{"compound": "VTiO₄", "space_group": "I4̄m2", "method": "MACE-MPA-0 (machine-learned potential)", "mean atomic volume [Å³ per atom]": 11.6}
{"compound": "AlIn5P3As3", "space_group": "Pm", "method": "PBEsol", "mean atomic volume [Å³ per atom]": 25.8}
{"compound": "Si₂CGe", "space_group": "R3m", "method": "PET-OMAD-S (machine-learned potential)", "mean atomic volume [Å³ per atom]": 15.0}
{"compound": "β-copper monochloride", "method": "PBE", "mean atomic volume [Å³ per atom]": 19.9, "experiment": "volume 21.25 Å³/atom (diffraction)"}